crystal, symmetry, method, remark, result, lab value
La2O10Ti3Tl2, #139, r2SCAN, -, magnetic moment 0.00 μB per atom, -
SnSr(010) surface, #63, PBE, -, work function 2.18 eV, -
Er2LiNaTe4, #166, optB86b-vdW, -, formation energy -1.31 eV per atom, -
ErPt3Si, #99, PBE, -, shear modulus 64.1 GPa; Young's modulus 164 GPa, -
AsHfPS2, #156, r²SCAN+rVV10, -, formation energy -1.04 eV per atom, -
CdF4Hg2, #129, r2SCAN, -, density 8.83 g/cm³; cohesive energy 2.60 eV/atom, -
BF2GdO2, #63, PBE, -, largest atomic moment 6.80 μB; magnetisation 0.00 T; lead of parallel spins over the best other order -3 meV per magnetic atom, -
rhombohedral perovskite potassium niobate, -, r2SCAN, -, magnetic moment 0.00 μB per atom, -
AsCsIr2Sb, #129, r2SCAN, -, formation energy -0.47 eV per atom, -
AuKSb, #194, r²SCAN+rVV10, -, density 6.37 g/cm³; cohesive energy 2.91 eV/atom; states at Fermi level 0.555 per eV per atom, -
Sr2AuP, Fm-3m, r2SCAN, -, volume 26.5 Å³ per atom, -
B4GdRu, #65, r2SCAN, -, formation energy -0.64 eV per atom, -
perovskite potassium tantalate, -, r2SCAN, -, formation energy -2.94 eV per atom, "formation enthalpy -1408 kJ/mol (perovskite, powder, calorimetry)"
NaYF4, P-6, r2SCAN, -, calculated band gap 8.55 eV, -
Na5O4Y, #18, HSE06, -, calculated least direct gap 3.93 eV, -
FeO6PdRa2, #160, r²SCAN+U, -, calculated band gap 0.65 eV, -
CaSO4 (calcium sulfate), #63, PBE, -, volume 13.3 Å³ per atom, volume 12.76 Å³/atom (diffraction)
BaO6SnTi2, #99, r2SCAN, -, calculated least direct gap 2.39 eV, -
La3Sb(111) surface, #221, r2SCAN, -, work function 2.87 eV, -
LiInW2O8 (lithium indium tungstate), #15, HSE06, -, volume 11.6 Å³ per atom, "volume 11.47 Å³/atom (293 K, diffraction)"
BaCuNiO3, #2, r2SCAN, the magnetic order is undecided, magnetic moment 0.00 μB per atom, -
C2CaMgNi6, #225, PBE, -, magnetic moment 0.04 μB per atom, -
CCa4La2Te5, #164, HSE06, -, calculated band gap 0.85 eV, -
chalcopyrite BCuSe2, -, HSEsol, -, calculated least direct gap 2.26 eV; density 5.85 g/cm³, -
AgLiO4V, #24, r2SCAN, -, density 4.72 g/cm³; cohesive energy 4.72 eV/atom, -
cubic N3TaTh, -, r²SCAN+rVV10, -, volume 13.2 Å³ per atom, -
CsCdI3 (cesium cadmium triiodide), #221, r2SCAN, -, volume 42.8 Å³ per atom, -
Mo2FeB2 (molybdenum iron boride), #71, r2SCAN, -, shear modulus 186 GPa; Young's modulus 459 GPa, -
BaLi2Se4Ti, #70, PBE, -, formation energy -1.39 eV per atom, -
Ni17Y2, #12, PBE, -, density 8.11 g/cm³; energy above competing phases 37 meV/atom; cohesive energy 4.87 eV/atom; states at Fermi level 1.43 per eV per atom, Ni17Y2 (P63/mmc): density 8.126 g/cm³ (from lattice constants)
NaPbPt3Tl, #194, r²SCAN+rVV10, -, formation energy -0.21 eV per atom, -
H11Mg2Sc6, #156, r2SCAN, -, volume 11.0 Å³ per atom, -